First-principles data

SeOCl₂ [P2₁/m, monoclinic], P = 1.5 GPa / HSE06+D3(BJ) / calculated energy band gap: 3.7 eV
MgPb₄SSe₄ [I4/m, tetragonal], -0.5% biaxial strain parallel to (001) / HSE / strain component in the direction normal to (001): 0.119 %
IrGa2 [C2/m] / GGA-PBEsol / cell volume per atom: 15 A^3/atom; vs lab value: IrGa2 (Cmcm): volume 15.32 Å³/atom (diffraction)
Ti₂MoWAg₆Al₆ [Fmmm, orthorhombic], +2.4% [010] uniaxial strain / GGA-PBEsol / near-Fermi-level density of states (DOS, window half-width ≈ 0.4 eV): 0.694 states/eV per atom / strain energy: 3.417 meV atom⁻¹ / uniaxial normal stress (compression negative): 2.849 GPa
MgRh₄In₃ [Cmmm, orthorhombic] / PET-OMAD-S (machine-learned potential) / bulk modulus B0: 149 GPa
δ-NbNi₃, -3% [100] uniaxial strain, lateral dimensions fixed / HSE / near-Fermi-level density of states (DOS, window half-width ≈ 0.2 eV): 0.389 states/eV per atom / strain energy: 14.08 meV atom⁻¹ / uniaxial normal stress (compression negative): -12.82 GPa
CHN5O3 [Cc], -0.8% uniaxial strain along [001] / mTASK (remark: doubtful) / reciprocal of the direction-averaged inverse hole effective mass: 5.201 m_e
Sc₂Al₃BN₆ [R3, rhombohedral] / PET-OMat-S (machine-learned potential) / elastic stiffness coefficient c44: 98.63 GPa / Voigt-Reuss-Hill Poisson ratio ν_VRH: 0.287 / longitudinal wave speed cL in a polycrystal: 9.361 km s⁻¹ / speed of sound (shear waves, polycrystal): 5.115 km s⁻¹ / Debye temperature from elastic constants: 767.3 K
Al3NbW2Ag2 [Pmm2], at 3 GPa / HSE12 / cell volume per atom: 16 A^3/atom
BiNbSe4 [Pnna] / GGA-PBEsol / ρ_calc: 6.713 g/cc / average distance from each atom to its closest neighbor: 2.588 Å / cell parameter a: 7.424 Å / lattice constant b: 14.73 Å / c-axis lattice parameter: 5.588 Å / mean distance d_avg of the 6 nearest atoms from the Nb site: 2.561 Å
Ga₂B₆N₅P₃ [P3m1, trigonal], with the lattice vectors of Al₂B₆N₅P₃ / HSE / calculated Eg^dir: 1.331 eV
Co₄PdPt₃ [Cm, monoclinic], +2.25% shear, axes [100] and [010] / SOGGA / near-Fermi-level density of states (DOS, window half-width ≈ 0.2 eV): 0.941 states/eV per atom / spin polarization ratio near the Fermi energy: -69.61 % / highest spin moment of any atom: 1.917 Bohr magnetons